Simulation summary

MgCd$_4$S$_3$Te$_2$ (I$\bar{4}$m2) was studied in PET-OMat-S (machine-learned potential), where its bulk modulus equals 44 GPa.

Within r2SCAN+SOC, BeZnS$_2$ (Pmn2$_1$) is found to have a mean electron mass of 0.40 electron masses.

Within r2SCAN meta-GGA, Ga$_2$SeTe$_2$ (Imm2) (remark: doubtful) is found to have a hole mass (harmonic mean over directions) of 0.426 m_e.

Within DFT (PBEsol), Sr$_2$Cu$_2$TiSe$_5$ (C2/m) is found to have a lowest optical phonon at the zone centre (negative if imaginary) of -71.82 cm⁻¹.

Within DFT (PBEsol), MgRhPdZn (F-43m) (remark: without LO-TO splitting) is found to have a top optical phonon of 308 cm⁻¹.

Within HSE06 hybrid DFT, YZn$_5$ (F$\bar{4}$3m) is found to have an energy of formation of -0.15 eV per atom.

Within HSE06 hybrid DFT, MgInIBrCl (Pmmm) (remark: doubtful: the cell and its end members may not have kept one structure) is found to have an energy of mixing from MgInBr2Cl and MgInI2Cl in the P4/mmm structure of 3.289 meV/atom.

Within DFT-LDA, AuCd$_2$AlSe$_4$ (I$\bar{4}$2m) (remark: doubtful: the gap is so narrow that the bands may be crossed or inverted) is found to have a calculated band gap of 0.13 eV.

VPtGa (F-43m) was studied in vdW-DF3-opt1, where its shear modulus (Hill average) equals 55.89 GPa, its Young's modulus (Hill average) equals 151.3 GPa, its elastic constant C11 equals 220.6 GPa, its elastic constant C12 equals 147.2 GPa and its elastic constant C44 equals 74.10 GPa.

V$_6$IrAl (Pm$\bar{3}$) was studied in HSE06 hybrid DFT (remark: without LO-TO splitting), where its top optical phonon equals 374 cm⁻¹.

Within DFT (PBEsol), BaCaSr$_4$In$_2$O$_2$ (I4/mmm) (+3.38% shear strain between [001] and [100]) is found to have a calculated band gap of 0.00 eV.

Within DFT (PBEsol), orthorhombic ordered In₀.₂₅Ga₀.₂₅Al₀.₅P (Amm2) (+1% biaxial strain in the (001) plane, other dimensions held) is found to have a calculated band gap of 1.26 eV.

Within HSE06 hybrid DFT, CaAl$_2$S$_4$ (calcium thioaluminate) (I422) is found to have a calculated band gap of 4.62 eV. In experiments on CaAl2S4 (Fddd), the band gap is 4.83 eV (single crystal, 13 K, optical absorption).

Zr$_4$PdZn (P4/mmm) was studied in DFT (PBEsol), where its resistivity at 300 K equals 36.5 μΩ cm.

Within HISS, CaInGeH (P3m1) is found to have a lowest optical phonon at the zone centre (negative if imaginary) of 118.0 cm⁻¹.

NbW3CN3 (P-6m2) was studied in PET-OMAD-S (machine-learned potential), where its lowest optical phonon at the zone centre (negative if imaginary) equals 148.4 cm⁻¹.